Calculated properties

| crystal | symmetry | system | theory | remark | result | measured |
|---|---|---|---|---|---|---|
| Sr3PBr3 | Pm-3m, no. 221 | - | SG4 | - | static relative permittivity 11 | - |
| NiFe2ZnN | P4/mmm, no. 123 | - | r2SCAN+SOC | - | mean density of states in a window of roughly ±0.2 eV centred on EF 0.475 states/eV per atom; maximum local spin moment 2.568 μ_B; maximum absolute m_orb over all atomic sites 0.035 μ_B | - |
| Ba2Pt2Zn | Immm, no. 71 | - | HSE | doubtful: it includes the strain energy of another functional's geometry | enthalpy of formation -0.7 eV atom⁻¹ | - |
| Ba3TiSn2O9 | P-3m1, no. 164 | - | SevenNet-l3i5 (machine-learned potential) | - | elastic stiffness constant C44 89.36 GPa; isotropic Poisson ratio (VRH) 0.241; vL (polycrystal) 6.409 km/s; polycrystalline shear wave velocity 3.746 km/s; Debye characteristic temperature from elastic data 511.5 K | - |
| Rb2K3NaF6 | C2, no. 5 | - | GGA-PBEsol | - | frequency of the highest optical mode at Γ in the computed cell 330.3 cm⁻¹ | - |
| TiCuGe | P-62m, no. 189 | - | HSE12+SOC | - | calculated band gap Eg 0.0 eV | - |
| Nb3Rh | Fm-3m | - | MACE-MPA-0 (machine-learned potential) | - | mean atomic volume 17 Å³/atom | Nb3Rh (Pm-3n): volume 16.73 Å³/atom (diffraction) |
| Cu2NbAs2 | P-3m1, no. 164 | - | SG4 | - | mean atomic volume 16 Å³/atom | - |
| Cs2Rb2TeHI | Imm2, no. 44 | - | GGA-PBEsol | - | vL (polycrystal) 2.234 km/s; polycrystalline shear wave velocity 1.218 km/s; Debye characteristic temperature from elastic data 115.9 K | - |
| Hf2Ti2O | P4/mmm, no. 123 | uniaxially strained by +2% along [110], zero transverse strain | PET-OMAD-S (machine-learned potential) | - | strain energy per atom 4.355 meV atom⁻¹; σ_uniaxial (tensile > 0) 4.349 GPa | - |
| V3CoIr2 | C2/m, no. 12 | - | AM05 | doubtful: it includes the strain energy of another functional's geometry | excess enthalpy over a mechanical mixture of P4/mmm VIr and P4/mmm VCo -2.465 meV atom⁻¹ | - |
| ZrSn3S7Se | P3m1, no. 156 | - | r2SCAN+rVV10+SOC | - | calculated direct gap Eg,dir 1.441 eV | - |
| PtZnF6 | R-3, no. 148 | - | HSE | - | calculated direct gap Eg,dir 4.364 eV | - |
| BiTeF | P6_3mc, no. 186 | - | GGA-PBEsol | - | calculated direct gap Eg,dir 1.388 eV | - |
| 2H-tin disulfide | - | pressure: 1.5 GPa | N12-SX | - | calculated band gap Eg 2.2 eV | SnS2 (hexagonal, P-3m1) at ambient pressure: band gap 2.3 eV |
| Ni2Ga2Al | P-3m1, no. 164 | - | GGA-PBEsol | - | phonon contribution to the basal-plane electrical resistivity at room temperature 5.892 μΩ·cm; phonon-limited electrical resistivity ρc at room temperature 7.045 μΩ·cm; electron-phonon coupling strength λ 0.168; electron mean free path (EMFP) at room temperature 22.15 nm | - |
| Au8OF6 | R-3 | - | GGA-PBEsol | - | mean density of states in a window of roughly ±0.4 eV centred on EF 0.464 states/eV per atom; shear modulus (VRH average) 8.01 GPa; aggregate Young's modulus Y (VRH) 23.39 GPa; elastic stiffness constant C11 114.2 GPa; elastic stiffness constant C12 92.81 GPa; elastic stiffness constant C13 92.51 GPa | - |
| LaYNi2 | Pm, no. 6 | - | DFT-LDA | doubtful: it includes the strain energy of another functional's geometry | excess enthalpy over a mechanical mixture of Cmcm LaNi and Cmcm YNi 7.167 meV atom⁻¹ | - |
| Mo3S2Se3Te | Cm, no. 8 | - | r2SCAN+D3(BJ) | - | hole conductivity effective mass (directional harmonic mean) 0.932 m₀ | - |
| Cu2GeCl6 | R-3, no. 148 | - | rVV10 | - | elastic stiffness constant C44 4.99 GPa; isotropic Poisson ratio (VRH) 0.296 | - |
| ZnZr3O | Pm-3m, no. 221 | - | r²SCAN | - | unit cell dimension a 4.415 Å; density 6.850 g/cc; mean nearest-neighbour (NN) spacing 2.390 Å; Zn–neighbour distance averaged over the 12 closest atoms 3.122 Å | - |
| ordered Hf0.75Zr0.25C | P-6m2, no. 187 | - | HSE | - | mean density of states in a window of roughly ±0.2 eV centred on EF 0.148 states/eV per atom | - |
| HfTiTa6Si4 | Amm2 | - | HSE | - | bulk modulus 212 GPa | - |
| HfTiHg | P4/nmm, no. 129 | with the lattice vectors of HfTiAg | optB88-vdW | - | mean density of states in a window of roughly ±0.2 eV centred on EF 0.993 states/eV per atom | - |